First-principles data

double perovskite LiNd₂IrO₆ was studied in DFT (PBE), where its average volume per atom equals 12.3 A^3/atom. As measured, it has a volume of 12.01 Å³/atom (diffraction).
monoclinic germanium phosphide in C2/m, #12 was studied in r2SCAN meta-GGA, where its average volume per atom equals 22.8 A^3/atom. In experiments on GeP (C2/m), the volume is 20.75 Å³/atom (90 K, diffraction).
NaSrCo2F7 in Imma was studied in r2SCAN meta-GGA, where its average volume per atom equals 13.3 A^3/atom.
monoclinic Ba₃SrB₈O₁₆ in P2, #3 was studied in r2SCAN meta-GGA, where its average volume per atom equals 13.6 A^3/atom.
hexagonal CsCdSb in P6₃/mmc, #194 was studied in r2SCAN meta-GGA, where its average volume per atom equals 40.9 A^3/atom.
Within r2SCAN+rVV10, tetragonal ordered Cs₀.₂Na₀.₈Br in I4mm, #107 is found to have an average volume per atom of 31.0 A^3/atom.
DyPt3B2 in P6/mmm was studied in DFT (PBE), where its average volume per atom equals 14.2 A^3/atom.
Within r2SCANh, monoclinic Cu₂SiS₃ is found to have an average volume per atom of 17.5 A^3/atom.